Computed values

## Mn4Be3Si3O12S (P-43n, cubic)
r2SCAN meta-GGA results
remark: not the ground state
volume: 12.3 Å³/atom
observed: volume 12.14 Å³/atom (diffraction)

## InAg2Ca (P63/mmc, hexagonal)
r2SCAN meta-GGA results
volume: 22.7 Å³/atom

## Tl3AsSeS2 (Cm, monoclinic)
r2SCAN meta-GGA results
volume: 28.6 Å³/atom

## α-sodium aluminium hydride
HSE06 hybrid DFT results
volume: 11.4 Å³/atom
observed: volume 11.92 Å³/atom (diffraction)